Calculated properties

crystal; symmetry; case; method; remark; formation energy [eV atom⁻¹]; experimental value
RbMgScN2; P-4m2; -; PBE; -; -0.80; -
cadmium titanium manganese oxide (Cd2TiMnO6); P4/mmm; -; revPBE; doubtful: it includes the strain energy of another functional's geometry; -1.47; -
Co5Ga3Al2 intermetallic; R-3m; -; r2SCAN; doubtful: it includes the strain energy of another functional's geometry; -0.32; -
CuAu-type CuInS2; -; -; r2SCAN; -; -0.66; CuInS2 (I-42d): formation enthalpy -221.7 kJ/mol, or -0.5744 eV/atom
yttrium lutetium tantalum oxide (YLuTa2O8); C2; -; WC; doubtful: it includes the strain energy of another functional's geometry; -3.42; -
indium gallium telluride (InGaTe2); -; two-dimensional structure; PBE; -; -0.34; -
indium aluminum antimonide (InAl2Sb3); P3m1; -; LDA; doubtful: it includes the strain energy of another functional's geometry; -0.10; -
gadolinium manganese carbide (Gd3Mn2C6); P63/m; -; PBE+U; -; -0.23; -
zinc-blende InP; F-43m; -; PET-MAD-S 1.6 (machine-learned potential); -; -0.37; formation enthalpy -88.7 kJ/mol (298 K)
calcium mercury iodide (CaHgI3); R3c; -; PBEsol; -; -1.11; -
InAuSb2; P3m1; -; PBEsol; -; 0.10; -
HfZr2CN2; I4mm; -; PBE; -; -1.53; -
Pb2TiSnO6; Pmm2; -; PW91; doubtful: it includes the strain energy of another functional's geometry; -1.86; -
Ni8GeSi7; Pm; -; SCAN; doubtful: it includes the strain energy of another functional's geometry; -0.49; -
Ba3O2Se; I4/mmm; -; LDA; -; -2.49; -
Li2NdMnCu intermetallic; P4/nmm; -; PBE; -; 0.16; -
Fe7CoMnNi5 intermetallic; P4mm; -; PET-OMat-S (machine-learned potential); -; -0.03; -
lanthanum titanium cobalt oxide (La2TiCoO6); Fm-3m; -; PBEsol; doubtful; -2.88; -
Al3P2As; Imm2; -; PET-MAD-S 1.6 (machine-learned potential); -; -0.69; -
barium lanthanum tantalum oxide (Ba2LaTaO6); R-3; -; LDA; doubtful: it includes the strain energy of another functional's geometry; -3.49; -
TiGeO4; Cmmm; -; SCAN; doubtful: it includes the strain energy of another functional's geometry; -2.62; -
wolframite InTaO4; P2/c; -; LDA; doubtful: it includes the strain energy of another functional's geometry; -2.70; -
zirconium titanium niobium nitride (ZrTi2NbN4); P2/m; -; PET-MAD-S 1.6 (machine-learned potential); -; -1.75; -
BaSbPO2; P4/mmm; -; PBEsol; -; -1.15; -
Mg4Te3Se; P-43m; -; LDA; -; -0.93; -
cesium cadmium arsenide (CsCd4As3); R-3m; -; PBEsol; -; -0.21; -
YbNi2SiGe; I4mm; -; r2SCAN; doubtful: it includes the strain energy of another functional's geometry; -0.70; -
tungsten molybdenum vanadium selenide (WMo2VSe8); Pm; -; SevenNet-l3i5 (machine-learned potential); doubtful: it includes the strain energy of another functional's geometry; -0.53; -
indium gallium arsenide (In3GaAs4); R3m; -; r2SCAN; doubtful: it includes the strain energy of another functional's geometry; -0.38; -
niobium molybdenum nitride (NbMo5N6); C2/m; -; vdW-DF; doubtful: it includes the strain energy of another functional's geometry; -0.66; -
lanthanum lutetium scandium oxide (LaLuSc2O6); P-3m1; -; SevenNet-0 (machine-learned potential); -; -3.55; -
magnesium zinc oxide (Mg3ZnO4); Cmmm; -; RPBE; -; -2.40; -